DFT results

formula & space group & system & experimental value & functional & result \\
\hline
CdMg7S6Se2 & P3m1, No. 156 & (0001) in-plane biaxial strain of +1% & - & HSE06 hybrid DFT & computed lowest direct band-gap energy E_dir 3.425 eV; hole effective mass (harmonic mean over directions) 0.698 mₑ; strain energy per atom 1.453 meV/atom; mean in-plane stress (negative in compression) 1.014 GPa \\
Mg4SiGeO8 & F-43m, No. 216 & under biaxial strain of +1.5% in the (001) plane, other dimensions fixed & - & HSE06 hybrid DFT & computed lowest direct band-gap energy E_dir 5.719 eV; mean in-plane stress (negative in compression) 6.074 GPa \\
M-YTaO4 & C2/c & - & band gap 5.0 eV (transmittance) & HSE06@PBE & computed lowest direct band-gap energy E_dir 6.157 eV \\
Sb2AsS2 & C2/m, No. 12 & (001) in-plane biaxial strain of +0.75% & - & HSEsol & computed lowest direct band-gap energy E_dir 0.758 eV \\
TiPtS2Se2 & P-3m1, No. 164 & (11-20) in-plane biaxial strain of -0.75% & - & HSE06 hybrid DFT & computed lowest direct band-gap energy E_dir 0.383 eV \\
Si7Ge2Sn5 & R3m, No. 160 & pressure: 2 GPa & - & HSE06 hybrid DFT & computed lowest direct band-gap energy E_dir 0.477 eV \\
NaSeO4 & P-1, No. 2 & - & - & DFT (PBEsol) & computed lowest direct band-gap energy E_dir 2.993 eV \\
SO3 & P21/c & +3% biaxial strain in the (001) plane & - & rev-vdW-DF2 & computed lowest direct band-gap energy E_dir 5.023 eV \\